formula & symmetry & case & method & remark & result & experimental value \\
\hline
SrAu4P2 & R-3m & - & DFT (r2SCAN) & - & density of states within about 0.2 eV of the Fermi energy 0.170 states/eV per atom & - \\
YLaCN$_{2}$O$_{2}$ & P3m1, No. 156 & - & hybrid DFT (HSE06) & - & lowest ω$_{opt}$(Γ) (< 0 if imaginary) 107.6 cm^-1 & - \\
Zn4S2SeTe & P-4m2 & - & hybrid DFT (HSE06) & - & calculated minimum direct energy gap 2.039 eV & - \\
Al$_{2}$SbBi & I$\bar{4}$2d, No. 122 & - & DFT (LDA) & doubtful: it includes the strain energy of another functional's geometry & E$_{f}$ -0.04 eV/atom & - \\
MoSe3 & P6322 & - & DFT-PBEsol & - & density of states within about 0.2 eV of the Fermi energy 0.749 states/eV per atom & - \\
C$_{2}$H$_{6}$Zn & P2$_{1}$/c, No. 14 & P = 2 GPa & DSH & - & calculated minimum direct energy gap 7.174 eV & - \\
TlGeSbI6 & P312 & - & SevenNet-0 (machine-learned potential) & - & volume 45.8 Å³ per atom & - \\
Mo$_{2}$NbHf & Pm, No. 6 & lattice fixed to that of TiNbMo$_{2}$ & vdW-DF-cx & - & density of states within about 0.2 eV of the Fermi energy 0.923 states/eV per atom; average Fermi velocity 4.704 10⁵ m/s & - \\
AlCo$_{2}$Si$_{2}$ & P$\bar{3}$m1, No. 164 & - & DFT-PBEsol & - & C$_{33}$ 433.4 GPa; C$_{44}$ 86.06 GPa; polycrystalline Poisson's ratio ν (Hill average) 0.266; isotropic aggregate V$_{P}$ 7.783 km s⁻¹; transverse wave speed c$_{T}$ in a polycrystalline solid 4.394 km s⁻¹; Θ$_{D}$ (elastic) 634.8 K & - \\
CdLiAgSiS$_{4}$ & I$\bar{4}$, No. 82 & - & Hartree-Fock & - & C$_{33}$ 54.79 GPa; C$_{44}$ 23.68 GPa; polycrystalline Poisson's ratio ν (Hill average) 0.295; isotropic aggregate V$_{P}$ 4.621 km s⁻¹; transverse wave speed c$_{T}$ in a polycrystalline solid 2.493 km s⁻¹; Θ$_{D}$ (elastic) 289.0 K & - \\
ordered AgIn$_{0.5}$Ga$_{0.5}$Se$_{0.5}$Te$_{1.5}$ & P1, No. 1 & P = 4 GPa & hybrid DFT (HSE06) & - & first-shell Ga bond distance (max.) 2.588 Å; volumetric strain -7.319 % & - \\
davemaoite (calcium metasilicate) & Pm$\bar{3}$m, No. 221 & - & AFQMC & - & cohesive energy 6.092 eV/atom & - \\
Cr2MoVN4 & P3m1 & - & MACE-MPA-0 (machine-learned potential) & - & E$_{f}$ -0.60 eV/atom & - \\
Ga$_{2}$InBSb$_{3}$P & Cm, No. 8 & - & DFT (r2SCAN) & - & volume 25.3 Å³ per atom & - \\
WTiS$_{3}$Se & P3m1, No. 156 & - & rVV10 & - & lowest ω$_{opt}$(Γ) (< 0 if imaginary) 26.10 cm^-1 & - \\
TeO3 & Pnna & - & PBEsol+D3(BJ) & - & calculated energy band gap 1.46 eV & TeO3 (VF3-type rhombohedral (phase I, beta-TeO3), R-3c): band gap 3.25 eV (powder) \\
CdSrS$_{2}$O$_{8}$ & R$\bar{3}$, No. 148 & lattice fixed to that of SrMgS$_{2}$O$_{8}$ & hybrid DFT (HSE06) & - & calculated energy band gap 6.83 eV & - \\
TiSi$_{3}$C$_{4}$ & Amm2, No. 38 & +2.25% axial strain in the [010] direction & DD-r2SCANH & - & calculated energy band gap 2.31 eV & - \\
ordered Ga$_{0.5}$Al$_{0.5}$BSb$_{2}$ & Amm2, No. 38 & - & PET-OMAD-S (machine-learned potential) & - & average κ$_{L}$ at 300 K 32.77 W/(m K); mean phonon thermal conductivity κ$_{ph}$ at 300 K, excluding phonon-isotope scattering 34.03 W/(m K) & - \\
ZnTi$_{2}$N & Cmcm, No. 63 & - & DFT (r2SCAN) & - & unit-cell parameter a 2.993 Å; lattice parameter b 16.23 Å; lattice parameter c 4.145 Å; mass density 5.779 g/cm3; average distance from each atom to its closest neighbor 2.165 Å; mean separation ⟨d⟩ between zinc and its 2 closest neighbors 2.451 Å & - \\
ZrSc$_{2}$CaO$_{6}$ & R3, No. 146 & +1.2% [11$\bar{2}$0]/[0001] shear strain & MACE-MPA-0 (machine-learned potential) & - & strain energy E$_{s}$ 0.376 meV/atom; shear stress component 0.780 GPa & - \\
CuLa$_{2}$Ge & Fm$\bar{3}$m, No. 225 & - & SevenNet-l3i5 (machine-learned potential) & - & E$_{f}$ -0.47 eV/atom & - \\
Mn2Fe2PdPt & P2/m & - & PBEsol+DMFT & not the ground state & largest screened d-shell local moment in the paramagnetic phase 3.670 Bohr magnetons; largest instantaneous d-shell moment m$_{inst}$ 3.808 Bohr magnetons & - \\
Nb2VMn3 & P4/mmm & - & MACE-MPA-0 (machine-learned potential) & - & lowest ω$_{opt}$(Γ) (< 0 if imaginary) 93.76 cm^-1 & - \\